Simulation summary

r2SCAN+rVV10 run on Bi2PbO4 (space group I4/mmm, No. 139) finished: volume = 18 Å³ per atom
HSEsol run on HfAl2O5 (space group Cmcm, No. 63) finished: volume = 11 Å³ per atom
r²SCAN run on Mg4BiSe2I (space group I-4, No. 82) finished: volume = 31 Å³ per atom
r²SCAN run on Zr5Hf2B4N4 (space group P3m1, No. 156) finished: volume = 12 Å³ per atom
r²SCAN run on ZnAg2Ba2O2Se2 (space group Cmce, No. 64) finished: volume = 21 Å³ per atom
r²SCAN run on lithium indium oxide (space group Pmm2, No. 25) finished: volume = 11 Å³ per atom
r2SCANh run on Mg2Li4GeSe2 (space group I-4m2, No. 119) finished: volume = 20 Å³ per atom
r²SCAN run on AuSbTeO6 (space group C2, No. 5) finished: volume = 15 Å³ per atom
r²SCAN run on Th3LaC4 (space group R-3m, No. 166) finished: volume = 19 Å³ per atom
r²SCAN run on Zr12Au4C9Bi6 (space group P31m, No. 157) finished: volume = 19 Å³ per atom
r²SCAN run on Al2HgSiO6 (space group C2, No. 5) finished: volume = 11 Å³ per atom
r²SCAN run on Al3Ga2PtPd3 (space group R3m, No. 160) finished: volume = 15 Å³ per atom
r2SCAN+rVV10 run on In3Pt2Rb (space group P4/nmm, No. 129) finished: volume = 25 Å³ per atom
r2SCAN+U run on perovskite lanthanum vanadite (space group Pnma, No. 62) finished: volume = 12 Å³ per atom [expt.: volume = 12.08 Å³/atom (diffraction)]
GGA-PBEsol run on Ru4Sc5Ba (space group P4/nmm, No. 129) finished: volume = 22 Å³ per atom
r²SCAN run on NbTi4N5 (space group I4/m, No. 87) finished: volume = 10 Å³ per atom
r2SCANh run on Mo8In16O47Se (space group Pm, No. 6) finished: volume = 12 Å³ per atom
r2SCAN+rVV10 run on 4H-indium nitride finished: volume = 15 Å³ per atom
r2SCAN+rVV10 run on Ba4AsSe3 (space group I4/mmm, No. 139) finished: volume = 36 Å³ per atom
r²SCAN run on AlIr4Co3 (space group P4/mmm, No. 123) finished: volume = 13 Å³ per atom
r²SCAN run on ScYSeS (space group R3m, No. 160) finished: volume = 21 Å³ per atom
r2SCAN+rVV10 run on Cs6AlSb3 (space group P21/m) finished: volume = 44 Å³ per atom [expt.: volume = 44.02 Å³/atom (diffraction)]
DFT-LDA run on GaIr5Ta4 (space group C2/m, No. 12) finished: volume = 15 Å³ per atom
r²SCAN run on Ti14Ba3N21 (space group P3, No. 143) finished: volume = 13 Å³ per atom
r²SCAN run on RbHf3TiN5 (space group P3m1) finished: volume = 13 Å³ per atom
r²SCAN run on MgCuCsTe2 (space group I-4m2, No. 119) finished: volume = 32 Å³ per atom
r²SCAN run on Al9Co2La (space group P6/mmm, No. 191) finished: volume = 17 Å³ per atom
r²SCAN run on MgBi2Se4 (space group P4_122, No. 91) finished: volume = 27 Å³ per atom
r2SCAN+rVV10 run on KHTe2O6F2 (space group P1, No. 1) finished: volume = 14 Å³ per atom
r2SCAN+rVV10 run on Ba2SiAs4 (space group I-42d, No. 122) finished: volume = 29 Å³ per atom
HSE run on BiSc(BO3)2 (space group R-3) finished: volume = 11 Å³ per atom
r2SCAN+rVV10 run on LiHg30CmSe8S24 (space group Cm, No. 8) finished: volume = 26 Å³ per atom